First-principles data

PBE+U predicts that BeCo2O4 (Fd-3m) has a lattice parameter a of 7.730 Å.
PBEsol predicts that BaPtP (P2₁3) (uniaxial [111] strain of -1.5%) has a lattice parameter a of 6.512 Å, a crystal density of 8.743 g cm⁻³, an avg. NN distance rNN of 2.606 Å, a smallest first-neighbour distance of phosphorus of 2.343 Å, a maximum first-shell bond length around phosphorus of 2.354 Å and an average transverse strain of 0.469 %. In the lab, unstrained BaPtP (cubic LaIrSi-type, P213) shows a = 6.533 Å (300 K, powder X-ray diffraction).
PBE predicts that TiSi₂O₆ (C2) (at a pressure of 10 GPa) has a lattice parameter a of 8.618 Å, a b of 4.577 Å, a unit-cell edge length c of 5.374 Å, a crystal density of 3.134 g cm⁻³, an avg. NN distance rNN of 1.640 Å and a smallest first-neighbour distance of oxygen of 1.614 Å.
PBEsol predicts that an ultrathin sheet of ordered NbSe₀.₅Te₁.₅ has a lattice parameter a of 3.541 Å, a b of 6.210 Å, an avg. NN distance rNN of 2.667 Å, a thickness between the outermost atoms of 3.763 Å, a smallest first-neighbour distance of selenium of 2.558 Å and a maximum first-shell bond length around selenium of 2.559 Å.
r²SCAN gives InGaAl₄As₆ (C222) ((001) in-plane biaxial strain of -1.2%) a lattice parameter a of 5.681 Å, a b of 16.98 Å, a unit-cell edge length c of 5.816 Å, a crystal density of 4.391 g cm⁻³, an avg. NN distance rNN of 2.462 Å and a smallest first-neighbour distance of indium of 2.599 Å.
PBE+D3(BJ) gives Hf₃V₂S₂Se₈ (P3m1) (uniaxial [1-100] strain of +2.4%) a lattice parameter a of 3.627 Å, a unit-cell edge length c of 29.17 Å, a crystal density of 6.758 g cm⁻³, an avg. NN distance rNN of 2.563 Å, a smallest first-neighbour distance of vanadium of 2.396 Å and a maximum first-shell bond length around vanadium of 2.569 Å.
PBE gives Zr2TiPdSi4 (Pm) a lattice parameter a of 5.078 Å, a b of 3.726 Å, a unit-cell edge length c of 7.077 Å, a crystal density of 5.568 g cm⁻³, an avg. NN distance rNN of 2.525 Å and an angle between the a and c axes of the conventional cell of 90.07 degrees.
PBEsol gives LaAu₂ (Imma) a lattice parameter a of 4.647 Å, a b of 7.140 Å, a unit-cell edge length c of 8.288 Å, a crystal density of 12.87 g cm⁻³ and an avg. NN distance rNN of 2.898 Å.